crystal  symmetry  case  method  result  measured
wurtzite InAs  P63mc  +3% uniaxial strain along [0001]  rMS-RPBEl  cell volume per atom 29.7 Å³ per atom  unstrained InAs (F-43m): volume = 27.79 Å³/atom (diffraction)
Fe5B2Ga  I4/mcm  -  DFT-PBEsol  magnetization M 1.12 μB/atom  -
tetragonal Cu3PSe4  I-42m  -  DFT (r2SCAN)  cell volume per atom 20.5 Å³ per atom  Cu3PSe4 (Pmn21): volume = 20.45 Å³/atom (diffraction)
tetragonal Co2PtSc  P4/mmm  -  AM05  electronic density of states near the Fermi level (within about 0.2 eV) 1.205 states/eV per atom; ⟨v_F⟩ 2.087 10⁵ m/s; degree of spin polarisation around E_F -89.49 %; largest local spin magnetic moment μ_spin 1.506 Bohr magnetons  -
RhTeBr  P3m1  -  rev-vdW-DF2  harmonic average of the effective mass of holes over crystal directions 1.020 m_0; shear modulus (VRH average) 16.10 GPa; Young's modulus (Voigt–Reuss–Hill average) 41.52 GPa; elastic tensor component C11 94.14 GPa; elastic tensor component C12 33.80 GPa  -
tetragonal Al5TiW2  P4/mmm  -0.5% uniaxial strain along [110]  DFT-PBEsol  cell volume per atom 15.0 Å³ per atom  -
cubic ordered Sr0.75Ca0.25O  Pm-3m  -  DFT-PBEsol  m_e* 0.52 m_0  -
orthorhombic IrOs5  Amm2  -  DFT-PBEsol  cell volume per atom 13.9 Å³ per atom  -
cubic Ag3AsO4  P-43n  at 8 GPa  DFT (r2SCAN)  lattice parameter along the a axis 5.993 Å; ρ_calc 7.136 g/cm³; avg. NN distance r_NN 1.925 Å; distance from oxygen to the closest atom in its first coordination shell 1.700 Å; d_max from O to its first coordination shell 1.700 Å; ΔV/V_0 -7.203 %  Ag3AsO4 (H2_1, P-43n) at ambient pressure: a = 6.132 Å (90 K, diffraction); Ag3AsO4 (P-43n) at ambient pressure: density = 6.657 g/cm³ (298 K)
orthorhombic ordered Mg0.5Hg0.25Zn0.25Se0.25Te0.75  Pmm2  -  PET-OMat-S (machine-learned potential)  cell volume per atom 32.1 Å³ per atom  -
Mg8SeTe7  Fmm2  +0.75% biaxial strain in the (100) plane  WC  harmonic average of the effective mass of holes over crystal directions 0.708 m_0  -
cubic Co6PdPt  Fm-3m  -  WC  magnetization M 1.35 μB/atom  -
rhombohedral PbTe2Zn  R-3m  at 0.5 GPa  SevenNet-0 (machine-learned potential)  cell volume per atom 29.1 Å³ per atom  -
orthorhombic CsPbBr3  Pnma  -  hybrid DFT (HSE06)  formation enthalpy -1.47 eV atom⁻¹  -
monoclinic CoMo2Ru4W  C2/m  on the lattice of Nb2WRu4Co  DFT-PBEsol  magnetization M 0.00 μB/atom  -
tetragonal CoFeMnNi9  P4mm  -  PET-OMat-S (machine-learned potential)  B_0 175 GPa  -